Computed values

Formula & Space group & Case & Functional & Remark & Result & measured \\
\hline
Sc$_2$AlGaN$_4$ & #12 & -1.2% (001) biaxial strain & PBEsol & - & minimum optical phonon frequency ω$_{min}$ at the Γ point (imaginary modes negative) 160.4 1/cm; mean electronic dielectric constant ε$_∞$ 8.413; directionally averaged long-wavelength refractive index 2.901 & - \\
B2 CoSi & - & - & r2SCAN & - & average volume per atom 10.6 A^3/atom & - \\
Fe$_2$Pt$_2$Al & #12 & - & MACE-MPA-0 (machine-learned potential) & without LO-TO splitting & highest phonon wavenumber at q = 0 (without LO–TO splitting) 295 1/cm & - \\
Lu$_2$Si$_2$Se$_7$ & #12 & - & PBEsol & - & average electron effective mass 0.28 m_0 & - \\
c-BN & - & -1% (111) biaxial strain & PBEsol & - & minimum optical phonon frequency ω$_{min}$ at the Γ point (imaginary modes negative) 1051 1/cm; average lattice thermal conductivity at 300 K 944.0 W/m·K; lattice thermal conductivity perpendicular to the c axis at 300 K 944.3 W/m·K; c-axis lattice thermal conductivity at 300 K 943.5 W/m·K; κ$_l$,avg (300 K, no isotope scattering) 1952 W/m·K & unstrained BN (F-43m): thermal conductivity = 760 W/(m K) (300 K); unstrained BN (cubic, F-43m): thermal conductivity = 749 W/(m K) (300 K), thermal conductivity = 6 W/(cm K) (300 K) \\
CoMn$_3$Ni$_4$ & #123 & +2.4% [110] uniaxial strain & PBEsol+DMFT & not the ground state & largest screened d-shell local moment in the paramagnetic phase 2.426 μ_B; maximum equal-time d-shell moment 2.940 μ_B & - \\
MnPdNi2 & P4/mmm & - & r2SCAN-L & - & near-Fermi-level density of states (DOS, window half-width ≈ 0.2 eV) 0.659 states/eV per atom; average Fermi velocity 3.842 10⁵ m/s; spin polarisation near the Fermi level -33.89 %; largest local spin magnetic moment μ$_{spin}$ 3.709 μ_B & - \\
BaFeAsO$_6$ & #149 & keeping the BaRuAsO$_6$ lattice & MACE-MPA-0 (machine-learned potential) & without LO-TO splitting & highest phonon wavenumber at q = 0 (without LO–TO splitting) 585 1/cm & - \\